Within TASK on r2SCAN geometries, GaSb (F-43m) with Ge on 1.56% of the Sb sites (2.7×10²⁰ cm⁻³) (periodic array of neutral dopants, at the undoped r2SCAN+rVV10 lattice, no spin-orbit coupling) (remark: the same calculation in HSE06 missed its lab check) is found to have a calculated change in Eg with doping (host-like valence edge to host-like conduction edge) of -0.028 eV. A C atom (bonded to 2 H, N and C; one of 3 alike) of intact adsorbed NEt3 on pristine tungsten (110) substrate (adsorption density 0.88 nm⁻²) was studied in RPBE ΔSCF on r2SCAN+rVV10 geometries (remark: its lab check passed, but had no case like this), where its C 1s core-level binding energy (CLBE, Fermi-level reference, aligned to one measured peak) equals 285.68 eV. Within HSE06, a S_O center in β-Ga2O3 [C2/m, monoclinic] (3-fold Ga-coordinated O site, mean distance 1.91 Å, total magnetic moment 0 μB for q = +2 and 1 μB for q = +1) (remark: a lower electronic state was found; one charge is never the lowest (negative U); one vibration describes it poorly; from an extrapolated curve; such values missed their lab check) is found to have a S (q = +1, from the q = +2 geometry) of 73. C on O's site in hexagonal La2O3 [P-3m1] (net spin 2 μB at charge +2 and 1 μB at charge +1) was studied in HISS (remark: one charge is never the lowest (negative U); the host also self-traps holes; such values missed their lab check), where its FWHM at 0 K of the luminescence from hole capture by a centre of charge +1 equals 0.46 eV. ZrO2 [P21/c] (baddeleyite structure, axes a < b < c, β = 99°) was studied in RPBE, where its lattice parameter along the a axis equals 5.229 Å, its unit-cell parameter b equals 5.270 Å, its lattice parameter c equals 5.431 Å and its beta equals 99.72 degrees. Measurements on it find a = 5.147, b = 5.205, c = 5.319 Å (powder XRD, on the paper's own axes). Within TASK, nitrogen vacancy (V_N) in the vicinity of the Si3N4/Si(001) interface (a-Si3N4 side of interface 1, d = 0.3 Å) (remark: one site in one model; one charge is only metastable; a nearby site is lower; a lower state of another sort isn't counted; the carrier is trapped on other atoms nearby; the defect moves or rebonds away from this site; the same calculation in HSE06 missed its lab check) is found to have an ε(+1/0) − E_VBM, Si of -0.28 eV. Within HISS, an In vacancy near the interface of Al2O3 on cation-terminated In0.5Ga0.5As(001) (6.4 Å into the In0.5Ga0.5As from interface 2, the lower cation-terminated (001) face of In0.5Ga0.5As against Al2O3, at a site bonded to 4 As) (remark: one site in one model; the defect moves or rebonds away from this site; the same calculation in HSE06 missed its lab check) is found to have a U_eff = E(q+1) + E(q−1) − 2E(q) at q = +2 of -0.85 eV, a U_eff = E(q+1) + E(q−1) − 2E(q) at q = +1 of 0.99 eV, a U_eff = E(q+1) + E(q−1) − 2E(q) at q = 0 of -0.55 eV and a U_eff = E(q+1) + E(q−1) − 2E(q) at q = -1 of 0.01 eV. Within r2SCAN, a near-interface Si vacancy with added H in an amorphous SiO2/amorphous InGaZnO4 stack (a-SiO2 side of interface 1, d = 1.8 Å) (remark: one site in one model; one charge is only metastable; the passivant doesn't stay bonded at the defect; includes a wider rearrangement of the stack; its depth differs with its charge; a broken-symmetry spin state; the same calculation in HSE06 missed its lab check) is found to have a trap energy ET − EV for the +3/+2 transition, with respect to the a-InGaZnO4 valence band of -0.42 eV. The reaction C3H7* → H* + C3H6(g) (β-hydride elimination; the group's β H atom goes to the Si atom that bore the alkyl) at the two atoms of one dimer (Si-C3H7 and Si-H) on otherwise H-passivated Si(001)-(2 × 1) surface (A_cell = 2.36 nm²) was studied in r2SCAN+rVV10 (remark: not checked against measurements), where its reaction barrier equals 3.21 eV and its Ea,rev (from adsorbed products) equals 1.81 eV. gaseous MoMeF4 (name: tetrafluoro(methyl)molybdenum) was studied in G0W0@ωB97X-D3(BJ)//ωB97X-D3(BJ) (remark: not checked against measurements), where its binding energy of occupied level 13 counted down from the HOMO, degenerate levels counted once equals 16.8 eV, its binding energy of occupied level 14 counted down from the HOMO, degenerate levels counted once equals 16.8 eV, its binding energy of occupied level 15 counted down from the HOMO, degenerate levels counted once equals 17.3 eV, its binding energy of occupied level 16 counted down from the HOMO, degenerate levels counted once equals 18.1 eV, its binding energy of occupied level 17 counted down from the HOMO, degenerate levels counted once equals 23.4 eV and its binding energy of occupied level 18 counted down from the HOMO, degenerate levels counted once equals 35.2 eV. The Ti_Si-V_N complex in beta-Si3N4 (N sublattice position coordinated by 3 Si atoms, mean separation 1.73 Å, total spin magnetization 0 μB (charge state +3), 1 μB (charge state +2), metastable state of the +2 defect) was studied in HISS (remark: it has rearranged away from the named sites; one charge is never the lowest (negative U)), where its generalised configuration coordinate offset ΔQ between the +3 and +2 charge states equals 1.18 amu^½ Å and its maximum atomic displacement between charge states +3 and +2 equals 0.11 Å. Within r2SCAN, a Rh_Ti center in rutile (TiO2) (total magnetization (μB): 1 for q = 0, 0 for q = -1) (remark: depends on the cell's size; such energies were too low in their lab check) is found to have a vertical PL energy, conduction band electron captured by the defect at q = 0 of 0.93 eV and an E_abs for electron photoemission to the conduction band from q = -1 (vertical) of 2.04 eV. the transition state in the aqueous cleavage of the Ge-Ge bond of GeH2(GeH3)-GeH3 (a cluster model of germanium) by HF (2 further explicit waters, etchant at 1 mol/L, direct path with no adduct; at this point: Ge-F forms, Ge-Ge breaks and 3 H transfers) was studied in B3LYP-D4/C-PCM, where its interatomic distance r(Ge-Ge) for the bond to the departing group equals 2.969 Å, its magnitude of the imaginary wavenumber equals 32 cm^-1, its forming Ge–F bond distance equals 1.923 Å and its forming bond–leaving group bond angle equals 171 degrees. an adsorbed rhodium cluster of 5 atoms on clean monoclinic WO3(001) (lowest-energy structure found, unreacted with the surface) was studied in PBEsol (remark: the same calculation in r2SCAN+rVV10 missed its lab check), where its per-atom dissociation energy of the supported cluster into isolated adatoms equals 0.85 eV, its binding energy of one atom to the rest of the adsorbed cluster, relative to an isolated adatom (positive if bound) equals 2.10 eV, its formation energy per atom with respect to bulk metal equals 1.91 eV, its cluster binding energy per atom with respect to atoms in vacuum (> 0 if bound) equals 4.77 eV and its energy to split into supported clusters of 3 and 2 atoms equals 3.15 eV. an Bi atom inserted into amorphous Ni60Nb40 (inserted into the largest voids, then relaxed, average over sites) was studied in RPBE on r2SCAN geometries (remark: not checked against measurements; a learned potential made the glass), where its dissolution energy relative to bulk Bi equals 1.93 eV. Within r2SCAN, an O atom (bonded to 2 In and 1 Ga; 3.33 Å from the defect) at an O vacancy (charge +2; the missing O was bonded to 1 In and 2 Ga; nearest metals In at 2.4 Å, Ga at 2.5 Å, Ga at 2.6 Å, Ga at 2.8 Å and Ga at 3.2 Å) in amorphous In-Ga oxide (In:Ga = 1:2) (remark: such values missed their lab check; a learned potential made the glass; includes a lasting rearrangement of the glass) is found to have a C_Q(¹⁷O) of 4.62 MHz and a quadrupolar asymmetry parameter ηQ of 0.74.